Computed values

We ran HSE06 on Mn2Ti3Sn(PO4)6 in R3 (remark: the magnetic order is undecided) and found that its largest atomic moment is 4.37 μB and its magnetisation is 0.21 T.
When NbV2O6 in Amm2 is calculated with r²SCAN+U, the largest atomic moment is 1.41 μB, the magnetisation is 0.36 T and the lead of parallel spins over the best other order is 2 meV per magnetic atom.
We ran r²SCAN on pyrochlore gadolinium zirconate and found that its largest atomic moment is 6.86 μB, its magnetisation is 0.00 T and its lead of parallel spins over the best other order is -2 meV per magnetic atom.
When MoCoP in Pnma is calculated with r²SCAN (remark: the magnetic order is undecided), the largest atomic moment is 0.38 μB, the magnetisation is 0.04 T, the size of the spin polarisation at Fermi level is 38 % and the lead of parallel spins over the best other order is 3 meV per magnetic atom.
When Pb2CrF7 in P21/c is calculated with r²SCAN+U (remark: the magnetic order is undecided), the largest atomic moment is 2.39 μB, the magnetisation is 0.244 T and the lead of parallel spins over the best other order is 0.0 meV per magnetic atom.
When GdNi2Ga in Pnma is calculated with r²SCAN (remark: the magnetic order is undecided), the largest atomic moment is 7.06 μB, the magnetisation is 1.30 T, the size of the spin polarisation at Fermi level is 6 % and the lead of parallel spins over the best other order is 3 meV per magnetic atom.
We ran r²SCAN on Sc3Te in Cmcm (remark: the magnetic order is undecided) and found that its largest atomic moment is 0.20 μB, its magnetisation is 0.12 T, its size of the spin polarisation at Fermi level is 12 % and its lead of parallel spins over the best other order is 2 meV per magnetic atom.
When Ca2MnTaO6 in P21/m is calculated with r²SCAN+U, the largest atomic moment is 3.39 μB, the magnetisation is 0.00 T and the lead of parallel spins over the best other order is -3 meV per magnetic atom.
When TmCrB4 in Pbam is calculated with r²SCAN (remark: 4f moments left out), the largest atomic moment is 1.57 μB, the magnetisation is 0.00 T, the size of the spin polarisation at Fermi level is 0.00 % and the lead of parallel spins over the best other order is -206 meV per magnetic atom.
When Ta4MoFe in P4/mmm is calculated with r²SCAN (remark: the magnetic order is undecided), the largest atomic moment is 1.64 μB, the magnetisation is 0.00 T and the size of the spin polarisation at Fermi level is 0.00 %.
We ran r²SCAN on Co3Os in P-6m2 and found that its largest atomic moment is 1.95 μB, its magnetisation is 0.00 T, its size of the spin polarisation at Fermi level is 0.00 % and its lead of parallel spins over the best other order is -16.9 meV per magnetic atom.
When murdochite-type Mg6MnO8 is calculated with r²SCAN+U, the largest atomic moment is 2.65 μB, the magnetisation is 0.00 T and the lead of parallel spins over the best other order is -2 meV per magnetic atom.
We ran r²SCAN on WMn in Pm-3m and found that its largest atomic moment is 2.24 μB, its magnetisation is 0.57 T, its size of the spin polarisation at Fermi level is 62 % and its lead of parallel spins over the best other order is 39 meV per magnetic atom.
We ran r²SCAN on MgNbH4 in P4/mmm and found that its largest atomic moment is 0.25 μB, its magnetisation is 0.00 T, its size of the spin polarisation at Fermi level is 0.00 % and its lead of parallel spins over the best other order is -29 meV per magnetic atom.
We ran r²SCAN on Ni6Pt5 in P1 and found that its largest atomic moment is 0.99 μB, its magnetisation is 0.57 T, its size of the spin polarisation at Fermi level is 57 % and its lead of parallel spins over the best other order is 50 meV per magnetic atom.
When PtVO4 in I41md is calculated with r²SCAN, the largest atomic moment is 0.84 μB, the magnetisation is 0.00 T and the lead of parallel spins over the best other order is -6 meV per magnetic atom.
We ran r²SCAN+U on KCuPO4·H2O in P21/c (remark: the magnetic order is undecided) and found that its largest atomic moment is 0.72 μB, its magnetisation is 0.00 T and its lead of parallel spins over the best other order is 0.0 meV per magnetic atom.
As measured, La3Ni2O7 (Cmcm) has an ordered moment of 0.66 μB (powder, for Ni, 4 K, muon spin rotation). When La-327-2222 in Cmcm is calculated with r²SCAN, the largest atomic moment is 1.39 μB, the magnetisation is 0.00 T and the lead of parallel spins over the best other order is -35 meV per magnetic atom.
When SnVO4 in I41md is calculated with r²SCAN+U, the largest atomic moment is 0.84 μB, the magnetisation is 0.00 T and the lead of parallel spins over the best other order is -1 meV per magnetic atom.
We ran r²SCAN on CaFe2O4-type NaMn2O4 and found that its largest atomic moment is 3.16 μB, its magnetisation is 0.00 T and its lead of parallel spins over the best other order is -20 meV per magnetic atom.
We ran r²SCAN on B20 cobalt monogermanide (remark: the magnetic order is undecided) and found that its largest atomic moment is 0.50 μB, its magnetisation is 0.00 T, its size of the spin polarisation at Fermi level is 0.00 % and its lead of parallel spins over the best other order is -3 meV per magnetic atom.
We ran r²SCAN+U+rVV10 on Ba8Y4CuMo3O24 in I4/mmm and found that its largest atomic moment is 0.71 μB, its magnetisation is 0.00 T and its lead of parallel spins over the best other order is -8 meV per magnetic atom.
We ran r²SCAN+U on Gd2Mo3O12 in C2/c (remark: the magnetic order is undecided) and found that its largest atomic moment is 6.88 μB and its magnetisation is 0.70 T.
When Sc6Co2Ge in P-62m is calculated with r²SCAN (remark: the magnetic order is undecided), the largest atomic moment is 1.44 μB, the magnetisation is 0.00 T, the size of the spin polarisation at Fermi level is 0.00 % and the lead of parallel spins over the best other order is -3 meV per magnetic atom.